tellurite (tellurium dioxide) | HSE06+D3 | magnetic moment: 0.00 μB/atom
RbLuF4 (P21/m) | r2SCAN | magnetic moment: 0.00 μB/atom
Ga2Os (Fddd) | HSEsol | magnetic moment: 0.00 μB/atom
Ta2VCo20B6 (Fm-3m) | r2SCAN | magnetic moment: 0.76 μB/atom
TlSe-type thallium indium disulfide | r2SCAN | magnetic moment: 0.00 μB/atom
Si8C7 (C222) | r2SCAN | magnetic moment: 0.00 μB/atom
BeCu2SiSe4 (Pmn21) | r2SCAN | magnetic moment: 0.00 μB/atom
full-Heusler GaFeCo2 | r2SCAN | magnetic moment: 1.29 μB/atom [experimental value: saturation moment per atom = 1.26 μB]
Zr3Sc5N8 (R-3m) | r2SCAN | magnetic moment: 0.00 μB/atom
Mg5GeS6 (P-3m1) | HSE06+D3 | magnetic moment: 0.00 μB/atom
LiCuSb2Te4 (R3m) | r2SCAN | magnetic moment: 0.00 μB/atom
Al12Be12RuLi4 (I-43m) | r2SCAN | magnetic moment: 0.00 μB/atom